When a two-dimensional structure of GaS (uniaxial ε = +0.8% along the shortest lattice translation) is calculated with HSE06@PBE, the calculated lowest direct bandgap is 3.600 eV.

We ran DFT-HSE06 on NiPS3 (C2/m, No. 12) (-0.5% isotropic strain within the (001) plane) and found that its calculated lowest direct bandgap is 2.957 eV and its largest local spin magnetic moment μ_spin is 1.458 μB. Experiment gives NiPS3 (C2/m) an optical gap of 1.8 eV (roughly, the onset of absorption above weak d–d peaks, between 10 and 400 K, by spectroscopic ellipsometry, on a single crystal). Experiment gives unstrained NiPS3 (monoclinic layered honeycomb, C2/m) an ordered moment of 1.05 μB (for Ni, quoted from earlier experiment).

We ran revPBE on TiSiO4 (Pmma, No. 51) and found that its calculated lowest direct bandgap is 3.446 eV.

We ran DFT-r2SCAN on InGaSc2N4 (P-42m) (on the lattice of InGaAl2N4) and found that its calculated lowest direct bandgap is 2.937 eV.

We ran HSE06@PBE on Hf3ZrO8 (P-4m2) (-1% biaxial strain in the (100) plane) and found that its calculated lowest direct bandgap is 6.292 eV.

We ran GLLB-SC on Ga3PAs2 (Cm, No. 8) (uniaxial [001] strain of -2.4%) and found that its calculated lowest direct bandgap is 1.258 eV.

We ran optB88-vdW on α-PbF2 and found that its calculated lowest direct bandgap is 4.528 eV. In the lab, PbF2 (CaF2 type, Fm-3m) shows a band gap of 5.0 eV (approximate).

We ran rSCAN on PbSc2ZrO6 (R32, No. 155) and found that its calculated lowest direct bandgap is 2.756 eV.

When CsPbCl3 (Pm-3m, No. 221) (fixed CsHgCl3 cell) is calculated with SCAN, the calculated lowest direct bandgap is 1.312 eV.

When B1 LiCl (+4.5% isotropic strain within the (110) plane) is calculated with DFT-PBEsol, the calculated lowest direct bandgap is 5.775 eV. Experiment gives unstrained LiCl (NaCl structure, Fm-3m) a band gap of 9.4 eV.

We ran PBEsol+D3(BJ) on Ga2AlAs3 (Imm2) and found that its calculated lowest direct bandgap is 0.613 eV.

When Mg3Cd4HgSe8 (Pm, No. 6) is calculated with revPBE+D3, the calculated lowest direct bandgap is 1.210 eV.

We ran r²SCAN0 on Sc3GaN4 (Pmmm, No. 47) (fixed Sc3InN4 cell) and found that its calculated lowest direct bandgap is 2.661 eV.

When TaSbO5 (Cmcm) is calculated with PBE0@PBE, the calculated lowest direct bandgap is 4.773 eV.

We ran DFT-HSE06 on MgHgIn4S8 (F-43m, No. 216) (ε_biax = +4.5% in the (110) plane, all other strains zero) and found that its calculated lowest direct bandgap is 1.426 eV.

When Pb2SSe (C2/m, No. 12) is calculated with GLLB-SC, the calculated lowest direct bandgap is 0.860 eV. Measurements on PbS0.5Se0.5 (alloy, Fm-3m) find a band gap of 0.33 eV (300 K).